Computed values

DFT-r2SCAN run on RhCaGeSi2 in I4mm, on the lattice of SrRhGeSi2 finished: calculated band gap = 0.00 eV
DFT-r2SCAN run on CoB in Pnma, +4.5% shear strain between [001] and [010] finished: calculated band gap = 0.00 eV; vs experiment: unstrained CoB (Pnma): band gap 0 eV (a metal, no gap)
DFT-HSE06 run on CuNiRu in P3m1 finished: calculated band gap = 0.00 eV
DFT-HSE06 run on Cu2ZrTi in P4mm finished: calculated band gap = 0.00 eV
DFT (LDA) run on WMo3N2 in Pmm2 finished: calculated band gap = 0.00 eV
HISS run on Sn2AuNi3 in P6/mmm, on the lattice of Ni3InSn2 finished: calculated band gap = 0.00 eV
DFT-HSE06 run on TiZr2HfO8 in Pm finished: calculated band gap = 4.96 eV
revPBE0+SOC run on wolframite-type TaScO4, +1% uniaxial strain along [100] finished: calculated band gap = 6.61 eV
HSE03 run on InNbTi in I4mm finished: calculated band gap = 0.00 eV
MS2 run on AlPtTa in F-43m, on the lattice of TaPtGa finished: calculated band gap = 0.57 eV
DFT (LDA) run on high-pressure delta-V2O5, +3% biaxial strain in the (010) plane finished: calculated band gap = 1.23 eV; vs experiment: unstrained V2O5 (Pmmn): optical gap 2.31 eV (powder, diffuse reflectance)
DFT-PBEsol run on thortveitite-type In2Ge2O7 in C2/m, +2.4% shear strain between [100] and [010] finished: calculated band gap = 1.99 eV; vs experiment: unstrained In2Ge2O7 (C2/m): band gap 4.43 eV
BEEF-vdW run on Rh2RuTa in P4/mmm finished: calculated band gap = 0.00 eV
HISS+SOC run on HfTi2GeC4 in P3m1, on the lattice of HfTi2SiC4 finished: calculated band gap = 1.65 eV
DFT-PBEsol run on Rh2BaGeAs in I4mm, +1.5% biaxial strain in the (001) plane finished: calculated band gap = 0.00 eV
DFT-HSE06 run on La2Ba2O2S3 in C2/m finished: calculated band gap = 3.25 eV
DFT-r2SCAN run on BaNbRhAs2 in I-4m2 finished: calculated band gap = 0.00 eV
DFT-r2SCAN run on LaZrPd2 in P4/mmm finished: calculated band gap = 0.00 eV
M05-2X run on BaAuNaTeSe in P2, -1.6% uniaxial strain along [010] finished: calculated band gap = 5.02 eV
DFT-HSE06 run on B2 RuZr finished: calculated band gap = 0.00 eV
DFT-PBEsol run on alpha-AgGaO2 in R-3m, -3% biaxial strain in the (0001) plane finished: calculated band gap = 0.65 eV; vs experiment: unstrained AgGaO2 (R-3m): optical gap 2.38 eV (optical onset)
DFT-HSE06 run on ScLaSe2 in R-3m, on the lattice of YScSe2 finished: calculated band gap = 0.00 eV
DFT-PBEsol run on BiCsN in C2/m, +1% biaxial strain in the (010) plane finished: calculated band gap = 0.00 eV
vdW-DF2 run on RuSrBa2O6 in I4/m, -1.5% biaxial strain in the (001) plane, other dimensions held (remark: not the ground state) finished: calculated band gap = 0.00 eV
DFT-HSE06 run on In3GaSb4 in Pmm2 finished: calculated band gap = 0.29 eV
optB88-vdW run on AgMg2GaS4 in I-42m, on the lattice of AgCd2GaS4 finished: calculated band gap = 1.86 eV
DFT-PBEsol run on Cr3VB8 in P6/mmm finished: calculated band gap = 0.00 eV
DFT (LDA) run on Ga2NP in P-4m2 finished: calculated band gap = 0.59 eV
DD-PBE0 run on K3AgCl4 in Cmmm, on the lattice of K3NaCl4 finished: calculated band gap = 6.55 eV
B3PW91 run on CoAgSeS in Cm finished: calculated band gap = 1.19 eV
DFT-r2SCAN run on H2CdO2 in Cm, +2% biaxial strain in the (001) plane finished: calculated band gap = 2.30 eV; vs experiment: H2CdO2 (P-3m1): band gap 4.45 eV (nanostructure, 40 nm, optical absorption)
AM05 run on Ta2ZrNbN4 in Pmm2 finished: calculated band gap = 0.00 eV